orthorhombic Hf$_{3}$CO$_{2}$ (space group #71) was studied in HISS+SOC, where its density of states within about 0.2 eV of the Fermi level equals 0.210 states/eV per atom. Within PBEsol, tetragonal ZnAu$_{3}$ (space group #123) is found to have a density of states within about 0.2 eV of the Fermi level of 0.278 states/eV per atom, a mean Fermi velocity of 11.24 10⁵ m/s, a shear modulus (Hill average) of 22.52 GPa, a Young's modulus (Hill average) of 64.52 GPa, an elastic constant C11 of 185.4 GPa and an elastic constant C12 of 141.0 GPa. Within PBEsol, tetragonal NbZrCO (space group #123) is found to have a volume of 11.4 Å³/atom. Within PBEsol, orthorhombic MgAu$_{2}$SrGe (space group #44) is found to have a volume of 21.7 Å³/atom. orthorhombic Ru$_{2}$WTi (space group #63) was studied in PBEsol, where its calculated band gap equals 0.00 eV. Within HSE06, cubic ZnMg$_{3}$O$_{4}$ (space group #221) (at a pressure of 15 GPa) is found to have a calculated band gap of 4.65 eV. Within PBEsol, tetragonal NiAgFe (space group #107) is found to have a lowest optical phonon at the zone centre (negative if imaginary) of 125.7 cm⁻¹. Within r2SCAN+D3(BJ), SrZnO2 (space group R-3m) (at 12 GPa) is found to have a volume of 16.0 Å³/atom. As measured, SrZnO2 (Pnma) at ambient pressure has a volume of 13.90 Å³/atom (diffraction). Within rVV10, Sn3Se4 (space group C2/m) is found to have a density of states within about 0.2 eV of the Fermi level of 0.410 states/eV per atom. Sn3C2Ge (space group Imm2) was studied in PBEsol, where its lowest optical phonon at the zone centre (negative if imaginary) equals 53.17 cm⁻¹. InPd5As (space group P4/mmm) was studied in PBEsol (remark: without LO-TO splitting), where its highest zone-center phonon frequency equals 244 cm-1. Within HSE06, monoclinic Sn$_{2}$Li$_{2}$RbCsS$_{4}$ (space group #8) (remark: doubtful: it relaxed to a cell whose proportions differ from the given one's by over 8%; without LO-TO splitting) is found to have a highest zone-center phonon frequency of 442 cm-1.